* SnAuBa [No. 194], +0.75% biaxial strain parallel to (11-20): PET-MAD-S 1.6 (machine-learned potential) frequency of the lowest Γ-point optical mode (negative values denote imaginary frequencies) 42.83 cm-1
* ZrBi2BaO6 [No. 148], under 3 GPa pressure: r2SCAN frequency of the lowest Γ-point optical mode (negative values denote imaginary frequencies) 50.11 cm-1, relative permittivity ε_r (electronic contribution, averaged over directions) 4.799, static refractive index n(0) averaged over directions 2.191, double refraction (n_e − n_o) -0.047
* Au2RbCs3P2 [No. 6]: PET-MAD-S 1.6 (machine-learned potential) frequency of the lowest Γ-point optical mode (negative values denote imaginary frequencies) 35.02 cm-1
* PdMoZr2 [No. 123]: PBEsol frequency of the lowest Γ-point optical mode (negative values denote imaginary frequencies) 96.92 cm-1, basal-plane resistivity due to electron-phonon scattering at 300 K 22.91 μΩ·cm, phonon-induced electrical resistivity in the c direction at 300 K 23.15 μΩ·cm, dimensionless electron–phonon coupling λ_el-ph 0.430, electronic MFP λ_e (T = 300 K) 6.853 nm
* AgLi4Cl5 [No. 160], +1% [1-100] uniaxial strain: PBEsol frequency of the lowest Γ-point optical mode (negative values denote imaginary frequencies) 20.82 cm-1, relative permittivity ε_r (electronic contribution, averaged over directions) 2.804, static refractive index n(0) averaged over directions 1.675
* Sn6SiO8 [No. 216], sheared by +2.25% between the [110] and [001] axes: PBEsol frequency of the lowest Γ-point optical mode (negative values denote imaginary frequencies) -62.41 cm-1, relative permittivity ε_r (electronic contribution, averaged over directions) 5.722
* Al5CuZr [No. 123]: PET-OMAD-S (machine-learned potential) frequency of the lowest Γ-point optical mode (negative values denote imaginary frequencies) 134.9 cm-1
* NbLa2KO6 [No. 12], -2% biaxial strain parallel to (001): HSE06 frequency of the lowest Γ-point optical mode (negative values denote imaginary frequencies) 98.60 cm-1
* primitive-mixed CuAu CZTS: PBEsol frequency of the lowest Γ-point optical mode (negative values denote imaginary frequencies) 68.71 cm-1, Tr(κ_L)/3 at 300 K 13.24 W/(m K), lattice contribution to the thermal conductivity normal to the c axis at 300 K 13.56 W/(m K), κ_ph ∥ c at 300 K 12.60 W/(m K), lattice thermal conductivity (κ_xx + κ_yy + κ_zz)/3 at 300 K with one isotope per element 13.55 W/(m K); vs experiment: Cu2ZnSnS4 (I-4): thermal conductivity = 4.72 W/(m K) (300 K), thermal conductivity = 5.1 W/(m K) (single crystal, 295 K, 3-omega method)
* YCuSnS3 [P21/m]: PET-OMAD-S (machine-learned potential) frequency of the lowest Γ-point optical mode (negative values denote imaginary frequencies) 40.27 cm-1
* cubic Laves phase Co2Nb, +3% biaxial strain parallel to (001): MACE-MPA-0 (machine-learned potential) frequency of the lowest Γ-point optical mode (negative values denote imaginary frequencies) 65.75 cm-1
* CoTa2 [No. 140], +1% biaxial strain parallel to (110): PET-OMAD-S (machine-learned potential) frequency of the lowest Γ-point optical mode (negative values denote imaginary frequencies) 95.12 cm-1
* Zr2TiSb [P4/mmm]: SevenNet-l3i5 (machine-learned potential) frequency of the lowest Γ-point optical mode (negative values denote imaginary frequencies) 46.32 cm-1
* In3AgSb2Te2 [No. 115], +3% biaxial strain parallel to (001): PBEsol frequency of the lowest Γ-point optical mode (negative values denote imaginary frequencies) 28.96 cm-1
* SiGe7 [No. 121]: r2SCAN frequency of the lowest Γ-point optical mode (negative values denote imaginary frequencies) 87.87 cm-1
* Bi3YO4Se2 [No. 38], -0.5% biaxial strain parallel to (001): r2SCAN frequency of the lowest Γ-point optical mode (negative values denote imaginary frequencies) 56.46 cm-1, relative permittivity ε_r (electronic contribution, averaged over directions) 8.980, static refractive index n(0) averaged over directions 2.997